First-principles data

In4ISe2S in No. 8 by PET-MAD-S 1.6 (machine-learned potential) → volume 30.7 Å³/atom
InGaPAs in No. 24, -1% uniaxial strain along [010] by GGA-PBE → volume 25.3 Å³/atom
MgSnO3 in No. 62 by MACE-MPA-0 (machine-learned potential) → volume 11.4 Å³/atom
W5Mo in No. 65 by PET-OMat-S (machine-learned potential) → volume 16.1 Å³/atom
Ba2AlNbSe6 in No. 123 by GGA-PBE → volume 26.8 Å³/atom
CdMg4S4Te in No. 160 by MACE-MPA-0 (machine-learned potential) → volume 26.0 Å³/atom
MgS in No. 186 by GGA-PBE → volume 23.1 Å³/atom [observed: MgS (Fm-3m): volume = 17.61 Å³/atom (diffraction)]
TiOS in No. 216 by GGA-PBE → volume 14.0 Å³/atom
Lu2RhCoC2 in No. 47 by GGA-PBEsol → volume 14.4 Å³/atom
InAlO3 in No. 194 by LDA → volume 10.7 Å³/atom
Pb5Se4Te in No. 12, at 0.5 GPa by CHGNet 0.3.0 (machine-learned potential) → volume 30.6 Å³/atom
Ni4GeSi3 in R3, -0.5% biaxial strain in the (0001) plane by GGA-PBEsol → volume 11.5 Å³/atom